{"compound": "tetragonal cesium superoxide", "space_group": "#139", "system": "-2.4% equibiaxial strain in (001)", "method": "LDA", "volume [Å³ per atom]": 19.9, "expt.": "unstrained CsO2 (I4/mmm): volume 24.55 Å³/atom (diffraction)"}